| Formula | Space group | Case | Theory | Remark | Result | experimental value |
|---|---|---|---|---|---|---|
| C3 Si2 Sn1(100) | Imm2 | 4.9 Å thick | PBE | - | work function 4.86 eV | - |
| Rb3TaO8 | I-42m | N substituting for O (site 1 of 2), 1 in 16 | revTPSS | doubtful: it includes the strain energy of another functional's geometry | substitution energy 2.75 eV | - |
| Mo1 W2(001) | I4/mmm | 4.7 Å thick | PBE | - | density of states within about 0.2 eV of the Fermi level 2.016 states/eV per atom | - |
| Cr1 Si4 W1 | C2/m | - | MACE-MPA-0 (machine-learned potential) | - | energy of formation -0.31 eV/atom | - |
| beta-magnesium silicide | - | neutral interstitial O (Oᵢ), Si-rich limit, 24-atom supercell | PBEsol | - | defect formation energy -3.25 eV | - |
| ordered PbS₀.₅Se₀.₅(11-20) | R3m | 4.2 Å thick | HSE06@PBE | - | ionization energy 5.20 eV | - |
| hexagonal palladium silicide | - | - | PBE | - | density of states within about 0.2 eV of the Fermi level 0.224 states/eV per atom | - |
| Au2InGa2 | P63/mmc | (0001) surface, 6.6 Å film | r2SCAN | doubtful: it includes the strain energy of another functional's geometry | surface energy 0.70 J/m2 | - |
| CdIn₂Se₄ (cadmium indium selenide) | I-42m | (101) surface plane, 15.9 Å thick | HSE06@PBE | - | calculated band gap 1.60 eV | bulk CdIn2Se4 (phase not stated): band gap 1.55 eV (298 K) |
| tetragonal zirconia(100) | - | 3.6 Å thick | PBE0@PBE | - | electron affinity 1.53 eV | ZrO2 (phase not stated): electron affinity 2.07 eV |
| ordered Sn₀.₅Si₀.₂₅Ge₀.₂₅O₂ | Imm2 | - | PBEsol | - | mean distance from Si to its 6 nearest neighbours 1.842 Å | - |
| stishovite (silica) | P4₂/mnm | - | SevenNet-l3i5+D3(BJ) (machine-learned potential) | - | energy of formation -2.73 eV/atom | formation enthalpy -874.4 kJ/mol (stishovite, 298 K) |
| ordered NiCl₁.₅Br₀.₅ | C2/m | isolated sheet, 1-layer slab | LDA | - | net moment 0.67 μB/atom | - |
| PtGe₂ (platinum digermanide) | - | (100)-oriented film, roughly 12 Å in thickness, outermost Ge sites occupied by Pb | PBE | - | density of states within about 0.2 eV of the Fermi level 0.532 states/eV per atom | - |
| fcc copper | - | neutral interstitial N (Nᵢ), vs. pure elements, 27 atoms/cell | PW91 | doubtful: it includes the strain energy of another functional's geometry | defect formation energy 2.25 eV | - |
| ordered Ba₀.₅Ca₀.₅WO₄ | I-4 | - | PBE | doubtful | hole mass (harmonic mean over directions) 2.410 m_e | - |
| Mo1 S4 Ta1 | P-6m2 | Re dopant on a Mo site (ReMo), biaxial ε∥ = -1.2% on (0001), doping level 1/4 | PBE | - | density of states within about 0.4 eV of the Fermi level 0.412 states/eV per atom | - |
| tetragonal strontium titanate(100) | I4/mcm | 8.2 Å thick | PBEsol | - | ionization energy 6.22 eV | SrTiO3 (cubic perovskite, Pm-3m): ionisation energy 7.5 eV ((001) face, photoelectron spectroscopy) |
| Hg2 S2 Se1 Zn1(11-20) | P3m1 | 4.2 Å thick | HSE06 | - | calculated smallest direct gap 2.446 eV | - |
| Co1 Mn1 Sb2 V2(11-20) | R3m | 6.2 Å thick | PBE | doubtful | surface energy 1.81 J/m2 | - |
| ordered In₀.₄Ga₀.₆Sb(100) | Imm2 | 8.9 Å thick | r2SCAN | - | mean distance to the nearest neighbour 2.685 Å; distance between the film's outermost nuclei 7.519 Å; shortest distance between two atoms 2.638 Å | - |
| GaBP2 | P-4m2 | Mg substituting for Ga, 1 in 8 | PBE | - | lattice constant a 3.485 Å; lattice constant c 5.268 Å; mean distance from the doped site to its 4 nearest neighbours 2.403 Å; change in volume per atom 0.578 % | - |
| ceria (CeO₂) | Fm-3m | (111) surface plane, 6.3 Å thick | r2SCAN | - | electron affinity 4.42 eV | CeO2 (Fm-3m): electron affinity 4 eV (from conduction band minimum versus vacuum) |
| rhombohedral perovskite lanthanum chromite | - | Ni dopant on a Cr site (NiCr), substituted fraction x = 1/6 | PBE | - | substitution energy 3.19 eV | - |